Calculated properties

[PET-MAD-S 1.6 (machine-learned potential)] C3Ca2N6Zn (space group #12), at 16 gigapascals: cell volume per atom = 11.0 A^3/atom
[PET-OMAD-S (machine-learned potential)] AlNbO4 (space group #13): cell volume per atom = 10.0 A^3/atom
[r²SCAN+rVV10] RhSn2 (space group #225), -1% biaxial strain parallel to (001): cell volume per atom = 21.0 A^3/atom; vs observed: unstrained RhSn2 (I4/mcm): volume = 19.25 Å³/atom (diffraction)
[HSE] BaScSe2 (space group #166): cell volume per atom = 26.5 A^3/atom
[r²SCAN] Au10InSn (space group #12): cell volume per atom = 18.3 A^3/atom
[PET-OMat-S (machine-learned potential)] Fe5Li (space group #123): cell volume per atom = 12.1 A^3/atom
[GGA-PBEsol] MgCd4Te5 (space group R3m), +2.25% uniaxial strain along [1-100]: cell volume per atom = 34.2 A^3/atom
[LDA] Na2HgSiTe4 (space group I-42m): cell volume per atom = 33.3 A^3/atom
[GGA-PBEsol] Cl5Cs2Mo (space group #123) (remark: not the ground state): cell volume per atom = 33.2 A^3/atom
[r²SCAN+SOC] CoIrNb (space group #194): cell volume per atom = 13.8 A^3/atom
[r²SCAN] LaMoN3 (space group #63): cell volume per atom = 15.2 A^3/atom
[LDA+U] MnO (space group Cmc21), -3% biaxial strain in the (001) plane: cell volume per atom = 12.4 A^3/atom; vs observed: unstrained MnO (Fm-3m): volume = 10.98 Å³/atom (diffraction)
[r²SCAN] AlB4N5 (space group #119), +1% strain applied along the [110] axis: cell volume per atom = 6.7 A^3/atom
[r²SCAN] CaFe2Ir2Sn4Sr (space group #21) (remark: not the ground state): cell volume per atom = 22.2 A^3/atom
[AM05] ZrAu4Ag (space group C2/m): cell volume per atom = 17.5 A^3/atom
[PET-MAD-S 1.6 (machine-learned potential)] BaHfV2O8 (space group P-3m1), +1% biaxial strain in the (10-10) plane: cell volume per atom = 16.8 A^3/atom